Calculated properties

Calculations on ZrMnRh2 in No. 123 with revTPSS yield a net spin moment of 0.00 μB per atom.

With GGA-PBEsol, we obtain for Au2SiSe3 in Cmc21 an electron effective mass m* of 0.31 m_e.

Calculations on Ba4Sr3MgGe4 in Pm with MGGAC yield a hole effective mass (harmonic mean over directions) of 0.756 m_e.

Calculations on an ultrathin sheet of Sn2PtS6 with r²SCAN yield a VBM depth below vacuum of 6.66 eV.

With HSE06+D3, we obtain for CS2 in Cmce (at 1.5 GPa) an atomic volume of 23.8 Å3/atom.

With PET-OMat-S (machine-learned potential), we obtain for CuAu5Ga2Bi2 in No. 156 a formation energy per atom of -0.03 eV atom⁻¹.

With r²SCAN, we obtain for TaMoRh8 in No. 65 (-1% (001) biaxial strain) a longest Rh bond length in the first coordination shell of 2.742 Å and an out-of-plane strain ε⊥ for the (001) orientation of 1.100 %.

With r2SCAN+D3(BJ), we obtain for CaPt2ZnGa in No. 129 a calculated band gap of 0.00 eV.

With r²SCAN, we obtain for ditungsten nitride in No. 136 a density ρ of 16.95 g/cm³, an avg. NN distance rNN of 2.014 Å, a lattice parameter along the a axis of 5.122 Å, a lattice parameter c of 2.850 Å and a ⟨dNN⟩ (W site, 3-fold coordination) of 2.104 Å. Measurements on W2N (cubic, Fm-3m) find a density of 17.7 g/cm³.

With HSE06, we obtain for Ni5GeAs in P4/mmm a DOS near EF (about ±0.2 eV) of 0.345 states/eV per atom.

With vdW-DF-C09, we obtain for MoMnFeAl in F-43m a lowest optical-branch frequency at the BZ center (negative for an imaginary mode) of 216.4 1/cm.

Calculations on ZrTiWTe6 in No. 163 with HSE06 (remark: doubtful: it includes the strain energy of another functional's geometry) yield a formation energy per atom of -0.54 eV atom⁻¹.

Calculations on Mg2AlSi2 in No. 71 (uniaxial strain ∥ [010]: +0.8%) with N12-SX yield a calculated band gap of 0.00 eV.

Calculations on BaPbTaNbO6 in No. 216 with SCAN+rVV10 yield an atomic volume of 13.4 Å3/atom.

With GGA-PBEsol, we obtain for Mg2MoO5 in Cmcm a calculated band gap of 1.74 eV.

With PBEsol+U+SOC, we obtain for LaTaSbO6 in P312 a DOS near EF (about ±0.2 eV) of 0.455 states/eV per atom.

Calculations on CaSnSeO6 in No. 149 with GGA-PBEsol yield a formation energy per atom of -1.66 eV atom⁻¹.

With GGA-PBEsol, we obtain for CaZn2O3 in No. 119 an elastic constant C33 of 117.9 GPa, an elastic constant C44 of 26.05 GPa, a Poisson's ratio from the Hill-averaged bulk and shear moduli of 0.403, a speed of sound (longitudinal, polycrystalline) of 5.740 km/s, a vt (polycrystal) of 2.319 km/s and a ΘD (elastic) of 329.2 K.

Calculations on Rh3Ni2Cu in P3m1 with LDA (remark: doubtful: it includes the strain energy of another functional's geometry) yield a formation energy per atom of 0.13 eV atom⁻¹.

Calculations on carbon diselenide in No. 136 (at 2 GPa) with r2SCAN+D3(BJ) yield an atomic volume of 25.2 Å3/atom.

Calculations on Sr2SBr2 in No. 166 with BEEF-vdW yield a calculated minimum vertical band gap of 4.110 eV.

With HSE12s, we obtain for CN in No. 58 an atomic volume of 6.0 Å3/atom.

Calculations on Ca2CN2H2 in No. 164 with PET-OMat-S (machine-learned potential) (remark: without LO-TO splitting) yield a top zone-centre optical mode of 2161 1/cm.

With rVV10, we obtain for TaMnSe5 in No. 11 (NM calculation) a DOS near EF (about ±0.4 eV) of 0.547 states/eV per atom and an energy difference ΔE with respect to the ferromagnetically initialised state of 415.9 meV per Mn atom.

With GGA-PBEsol, we obtain for La2S2HF in No. 187 (at the lattice parameters of La2Se2HF) a calculated band gap of 1.95 eV.

Calculations on cadmium metastannate in No. 155 (ordering with R3 symmetry, 75% of pairs unlike) with r²SCAN yield an atomic volume of 12.9 Å3/atom.

With HSE06+D3, we obtain for C10H4F2O2S in Pnma (at 6 GPa) (remark: doubtful: the result may have an error that comes from the set-up or the analysis) an electron effective mass m* of 2.25 m_e.

With HSE06, we obtain for ordered Sc0.6Ga0.4N in No. 119 (at the lattice parameters of In3Ga2N5) a calculated band gap of 3.20 eV.

With GGA-PBEsol, we obtain for MgCdZnHgS4 in No. 25 (remark: without LO-TO splitting) a top zone-centre optical mode of 364 1/cm.

Calculations on BaAlTe2F in No. 123 with r2SCAN+rVV10 yield a calculated band gap of 0.00 eV.

With HSE06, we obtain for Mn2IrNi3Ga2 in No. 115 a calculated band gap of 0.00 eV.

Calculations on 1T-titanium disulfide with LDA yield an atomic volume of 17.3 Å3/atom. Experiment gives it a volume of 18.96 Å³/atom (diffraction).